Calculated properties

Task: estimate the PET-OMat-S (machine-learned potential) result for trigonal MnNi3Ga2 (P-3m1).
Answer: volume 12 A^3/atom

Q: What does r²SCAN give for Ti3TaIn2 (P4/mmm)?
A: The volume is 19 A^3/atom.

Task: estimate the PET-OMAD-S (machine-learned potential) result for Pt3AgAuCu2 (P1).
Answer: volume 14 A^3/atom

Q: What does r²SCAN give for tetragonal MgNb2Ir3 (P4/mmm)?
A: The volume is 16 A^3/atom.

Q: What does r²SCAN give for CaF2-type CoSi2?
A: The volume is 12 A^3/atom.
As measured, it has a volume of 12.87 Å³/atom (diffraction).

Q: What does PET-OMat-S (machine-learned potential) give for trigonal MnCo (P-3m1)?
A: The volume is 10 A^3/atom.

Q: What does HSE give for trigonal Li2TiN2 (P-3m1)?
A: The volume is 9 A^3/atom.

Task: estimate the PET-OMAD-S (machine-learned potential) result for monoclinic Cu2GeSeTe2 (Cm).
Answer: volume 25 A^3/atom

Q: What does GGA-PBEsol give for orthorhombic DyWB4 (Pbam)?
A: The volume is 10 A^3/atom.

Q: What does r²SCAN give for trigonal Pt3GeBi5 (P31m)?
A: The volume is 25 A^3/atom.

Q: What does PET-MAD-S 1.6 (machine-learned potential) give for tetragonal LaRu2GeSi (I4mm)?
A: The volume is 18 A^3/atom.

Task: estimate the r²SCAN result for m-ZrO2.
Answer: volume 12 A^3/atom
In experiments on it, the volume is 11.73 Å³/atom (298 K, diffraction).

Q: What does GGA-PBEsol give for Mg5Se2S2Te (Cm)?
A: The volume is 20 A^3/atom.

Q: What does GGA-PBEsol give for Sr4SiGeO8 (Pc)?
A: The volume is 14 A^3/atom.

Task: estimate the r²SCAN result for cubic YbTl3 (Pm-3m).
Answer: volume 27 A^3/atom

Q: What does r²SCAN give for CaZnP (C2/m)?
A: The volume is 21 A^3/atom.

Q: What does GGA-PBEsol give for Au6Mg5Cu3 (Amm2)?
A: The volume is 16 A^3/atom.

Task: estimate the r²SCAN result for Ag6ZnSn2 (Immm).
Answer: volume 19 A^3/atom

Task: estimate the MACE-MPA-0 (machine-learned potential) result for Ca2ZrSnP3N (Pm).
Answer: volume 20 A^3/atom

Q: What does optB88-vdW give for hexagonal ordered Ba0.5Ca0.5Rh3Ge2 (P6/mmm)?
A: The volume is 18 A^3/atom.

Q: What does r²SCAN give for Pb4SSe2Te (C2/m)?
A: The volume is 30 A^3/atom.

Q: What does PET-MAD-S 1.6 (machine-learned potential) give for monoclinic NaAg2Tl3S6 (C2/m)?
A: The volume is 21 A^3/atom.

Q: What does MACE-MPA-0 (machine-learned potential) give for Ca2CuS3 (C2/m)?
A: The volume is 21 A^3/atom.

Q: What does HSE give for Ag2BiSbF8 (I4/mmm)?
A: The volume is 15 A^3/atom.